Computed values

Formula	Symmetry	System	Method	Result	lab value
Fe3In	P6_3/mmc, No. 194	-	r²SCAN	magnetic moment per atom 1.96 μB per atom	-
Zr3Rh	Pm-3n	-	GGA-PBEsol	lowest ω_opt(Γ) (< 0 if imaginary) 90.54 cm⁻¹	-
Fe	Fm-3m, No. 225	-	GGA-PBEsol	stiffness matrix element C44 261.6 GPa; longitudinal acoustic velocity (polycrystalline average) 7.655 km/s; speed of sound (shear waves, polycrystal) 4.487 km/s; ΘD (elastic) 689.7 K	Fe (Im-3m): longitudinal speed of sound = 5.9 km/s (isotropic material), transverse speed of sound = 3.29 km/s (298 K, isotropic medium value); Fe (phase not stated): Debye temperature = 467 K (calorimetric, approximate high-temperature limit)
Mn2C	P6_3/mmc, No. 194	-	TM	formation energy per atom -0.08 eV atom⁻¹	-
TlAuCdS2	P2/c, No. 13	-	evGW@r2SCAN	calculated minimum direct energy gap 2.272 eV	-
NbMo3SSe7	P3m1	+1.6% biaxial strain in the (0001) plane	GFN1-xTB (tight binding)	DOS within ~0.4 eV of EF 0.300 states/eV per atom	-
Pt5SSe8Te	P3m1, No. 156	+1% biaxial strain in the (0001) plane	r2SCAN+D3(BJ)	lattice parameter along the a axis 3.782 Å; mass density 9.322 g/cm³; mean nearest-neighbor separation 2.526 Å; min. Te–1NN distance 2.621 Å; longest center-to-vertex distance in the Te coordination polyhedron 2.621 Å; (0001) out-of-plane strain -2.293 %	-
CsPO2	P3_121, No. 152	-	SevenNet-0 (machine-learned potential)	atomic volume 29.0 Å3/atom	-
LaTaN2O	Fmmm	-	HSE	calculated minimum direct energy gap 1.659 eV	LaTaN2O (alloy, Imma): band gap = 2.0 eV (optical measurement)
AsOFCl2	P21/c	-	r2SCAN+D3(BJ)	mass density 2.698 g/cm³; mean nearest-neighbor separation 1.831 Å; lattice parameter along the a axis 9.531 Å; lattice constant b 5.653 Å; cell length c 9.274 Å; conventional unit-cell parameter β 117.0 degrees	-
Ba2Ir3O8	C2/m, No. 12	-	DFT-LDA	calculated bandgap energy 0.00 eV	-
Gd2MnIr4As3	P-4m2, No. 115	-	GGA-PBEsol	mass density 13.18 g/cm³; mean nearest-neighbor separation 2.559 Å; lattice parameter along the a axis 4.108 Å; cell length c 10.18 Å; Gd-site bond length averaged over the 16 nearest neighbours 3.204 Å	-